formula  symmetry  system  functional  remark  result  experiment
In2AlP2As  P3m1  -  GFN1-xTB (tight binding)  -  volume per atom 25 Å³/atom  -
tetragonal AlTaO$_4$  P$\bar{4}$m2  in the unit cell of ScTaO$_4$  HSE06  -  calculated minimum direct band gap 4.185 eV  -
beta-Sn3N4  P63/m  -  PBE0  -  calculated minimum direct band gap 2.071 eV  Sn3N4 (γ, spinel, Fd-3m): band gap 1.6 eV (direct, approximate)
L21 TiAlRu$_2$  -  -  PBEsol  -  density of states N(E) averaged over approximately E$_F$ ± 0.2 eV 0.905 states/eV per atom; average Fermi velocity 3.297 10⁵ m/s  -
Sb4SeTe5  P1  -  r2SCAN+rVV10  -  calculated energy gap 0.2 eV  -
Li2PtPdZn4  R-3m  -  PBEsol  -  C$_{33}$ 246.8 GPa; C$_{44}$ 36.82 GPa  -
MgTa2O6  Cmmm  -  LDA  doubtful: it includes the strain energy of another functional's geometry  formation energy per atom -3.3 eV atom⁻¹  -
rhombohedral CuGaO$_2$  R3m  pressurized to 1.5 GPa  SevenNet-l3i5 (machine-learned potential)  -  volume per atom 12 Å³/atom  CuGaO2 (R-3m) at ambient pressure: volume 11.32 Å³/atom (diffraction)
half-Heusler LiAlGe  -  -  PBEsol  -  volume per atom 18 Å³/atom  volume 17.81 Å³/atom (293 K, diffraction)
ZrSSe  -  sheet  SevenNet-l3i5+D3(BJ) (machine-learned potential)  -  lowest zone-center optical phonon frequency (negative if imaginary) 123.5 cm^-1  -
trigonal AuInSeTe  P3m1  -  PBE  -  lowest zone-center optical phonon frequency (negative if imaginary) 20.68 cm^-1  -
tetragonal LiMnVF$_6$  P4$_2$nm  -0.75% isotropic strain within the (110) plane  r2SCAN  -  magnetic moment 0.8 μB per atom  -